{"compound": "AsSeBr", "space_group": "P3m1", "system": "cell parameters taken from AsSeCl", "method": "HLE16", "calculated smallest direct gap [eV]": 1.293}
{"compound": "ScCuAl2", "space_group": "C2/m", "method": "WC", "calculated band gap [eV]": 0.0}
{"compound": "HgInF5", "space_group": "Cmcm", "method": "MGGAC", "remark": "doubtful", "hole mass (harmonic mean over directions) [m_e]": 3.138}
{"compound": "Sc3Ni2Zn", "space_group": "P4/mmm", "method": "AM05", "remark": "doubtful", "density of states within about 0.2 eV of the Fermi level [states/eV per atom]": 0.718}
{"compound": "BSi2As", "space_group": "I-42d", "method": "SOGGA", "bulk modulus [GPa]": 115}
{"compound": "Ta5Nb2", "space_group": "R-3m", "method": "r2SCAN", "density [g/cm³]": 14.35, "mean distance to the nearest neighbour [Å]": 2.838, "lattice constant a [Å]": 4.676, "lattice constant c [Å]": 19.99, "mean distance from the Nb site to its 8 nearest neighbours [Å]": 2.858}
{"compound": "La3Ge", "space_group": "Pm-3m", "method": "AM05", "Poisson's ratio (Hill average)": 0.260, "longitudinal speed of sound in a polycrystal [km/s]": 3.453, "transverse speed of sound in a polycrystal [km/s]": 1.967, "elastic Debye temperature [K]": 215.0}
{"compound": "ScKTe2", "space_group": "P-3m1", "method": "LDA", "volume [Å³ per atom]": 30}
{"compound": "In4PAs2Sb", "space_group": "P-4m2", "method": "r2SCAN0", "calculated band gap [eV]": 1.1}
{"compound": "PdHgF6", "space_group": "R-3", "system": "cell parameters taken from NiHgF6", "method": "GW (G0W0 from r2SCAN)", "calculated band gap [eV]": 4.2}
{"compound": "Ga2SeS", "space_group": "P3m1", "method": "r2SCAN+D3(BJ)", "lattice constant a [Å]": 3.668, "lattice constant c [Å]": 15.79, "density [g/cm³]": 4.523, "mean distance to the nearest neighbour [Å]": 2.392, "shortest distance from Ga to its first shell of neighbours [Å]": 2.353, "longest distance from Ga to its first shell of neighbours [Å]": 2.432}
{"compound": "LiBSiO4", "space_group": "I-4", "method": "PBEsol", "volume [Å³ per atom]": 9, "experimental value": "volume = 9.29 Å³/atom (diffraction)"}
{"compound": "B19′ NiTi", "system": "uniaxial strain ε = +2% along [100]", "method": "HSE06", "remark": "without LO-TO splitting", "top optical phonon [cm⁻¹]": 258}
{"compound": "GeSi5", "space_group": "I-4m2", "method": "GW (G0W0 from HSE06)", "calculated smallest direct gap [eV]": 1.324}
{"compound": "SrCdZnSi2", "space_group": "I-4m2", "method": "HSE12s", "volume [Å³ per atom]": 21}
{"compound": "SrCaMgAsSb", "space_group": "Cmc21", "method": "r2SCAN", "mean electron mass [electron masses]": 0.32}